DFT results

Within vdW-DF, a neutral F interstitial in stishovite (SiO2) (space group P42/mnm) (under +1.2% of biaxial strain in the (001) plane, 24-atom cell) is found to have a total magnetization of the cell of 1 μB and a maximum spin magnetic moment on a single atom of 0.509 μB.
Within DFT (PBE), substitutional In on the Pb site (In_{Pb}) in ScPb2TaO6 (space group Amm2, No. 38) (1 in every 6 substituted) is found to have an energy of substitution of 1.14 eV.
Within r2SCAN+D4, neutral antisite Li on the Cu sublattice (Li_{Cu}) in Li2CuO2 (space group Immm, No. 71) (25-atom simulation cell, with respect to the elemental phases) (remark: doubtful: it includes the strain energy of another functional's geometry) is found to have a formation enthalpy of -1.43 eV.
a HfZrSi2(100) slab (space group Pmn21, No. 31) (t_film = 5.6 Å) was studied in DFT (PBE) (remark: doubtful), where its electronic DOS in a window of about ±0.2 eV centered on the Fermi energy equals 0.381 states/eV per atom.
a t-HfO2(100) slab (t_film = 9.0 Å) was studied in DFT (PBE), where its surface energy per unit area equals 1.44 J/m2.
A neutral Ir-site vacancy (V_{Ir}) in RuIr2Si6 (space group P-3m1, No. 164) (36-atom simulation cell, with respect to the elemental phases) was studied in DFT (PBEsol), where its formation enthalpy equals 2.47 eV.
Within DFT (r2SCAN), a sheet of BN (space group P-6m2) (2 layers) (remark: doubtful) is found to have a CBM depth below vacuum of 1.07 eV. In experiments on BN (cubic, F-43m), the electron affinity is -0.3 eV.
The (100) surface of Sr2CuO3 (space group Immm) (3.6 Å film) was studied in DFT (PBEsol), where its electronic DOS in a window of about ±0.2 eV centered on the Fermi energy equals 0.440 states/eV per atom.
Within DFT (PBE), LiFeP (space group P4/nmm) is found to have a unit cell dimension a of 3.691 Å and a unit-cell parameter c of 5.862 Å. Experiment gives it a = 3.692, c = 6.031 Å (powder X-ray diffraction).
a TaTiO4(010) slab (space group Cmmm, No. 65) (t_film = 3.4 Å) was studied in DFT (PBE), where its surface energy per unit area equals 0.78 J/m2.
Within DFT (r2SCAN), MoCr2Ge6 (space group C222) is found to have a volume of 14.1 Å3/atom.
Within DFT (PBE), Y2LuScO6 (space group R3, No. 146) is found to have a compression modulus of 147 GPa.
Within HSE06@PBE, a 2D form of In2Te5 (space group Cmc21, No. 36) (1-layer slab) is found to have a CBM depth below vacuum of 3.69 eV.
Within DFT (PBE), the (100) surface of PtCdPb (space group P4/nmm) (11.8 Å film) is found to have a mean NN distance of 2.771 Å, a film thickness (nucleus to nucleus) of 10.08 Å and a separation of the closest pair of atoms of 2.696 Å.
Within DFT (PBEsol), InGa2P3 (space group Cmc21, No. 36) is found to have a volume of 21.7 Å3/atom.
Within DFT (LDA), the (110) surface of WMoN (space group I41md) (6.0 Å film) is found to have an electron work function of 4.53 eV.
Within AM05, CsK3Ag4O4 (space group Imm2, No. 44) (remark: doubtful: it includes the strain energy of another functional's geometry) is found to have a mixing enthalpy with respect to I4/mmm CsAgO and I4/mmm KAgO of 15.87 meV per atom.
Within DFT (PBE), TiCoGa5 (space group P4/mmm, No. 123) is found to have an electronic DOS in a window of about ±0.4 eV centered on the Fermi energy of 0.444 states/eV per atom.
Within AM05, a neutral Sb-site vacancy (V_{Sb}) in Li6SbAs (space group R-3m, No. 166) (32-atom supercell) (remark: doubtful: the moment doesn't fit the electron count, so bands are partly filled on this k-mesh) is found to have a total magnetization of the cell of 0.753 μB and a maximum spin magnetic moment on a single atom of 0.055 μB.
Within SevenNet-l3i5 (machine-learned potential), TiMo2Co2Si3 (space group Cmcm, No. 63) (remark: doubtful: the cell and its end members may not have kept one structure) is found to have a mixing enthalpy with respect to Cmcm Ti3Co2Si3 and Cmcm Mo3Co2Si3 of -17.92 meV per atom.
Within DFT (PBE), FeCoNi (space group Imm2, No. 44) is found to have a net magnetic moment μ of 1.62 μB per atom. As measured, Fe0.3333Co0.3333Ni0.3333 (alloy, Fm-3m) has a saturation moment per atom of 1.7 μB (5 K, SQUID magnetometry).
Within PW91, the (001) surface of Ti3Sn (space group Cmcm) (7.1 Å film) is found to have a calculated band gap E_g of 0.00 eV.
Within DFT (PBE), a CoCuGeSi(010) slab (space group Pmn21, No. 31) (t_film = 11.3 Å) is found to have a mean NN distance of 2.339 Å, a film thickness (nucleus to nucleus) of 10.57 Å and a separation of the closest pair of atoms of 2.255 Å.
a Sn2Ge4Se3Te3(010) slab (space group Cm, No. 8) (t_film = 6.3 Å) was studied in DFT (PBEsol), where its surface energy per unit area equals 0.41 J/m2.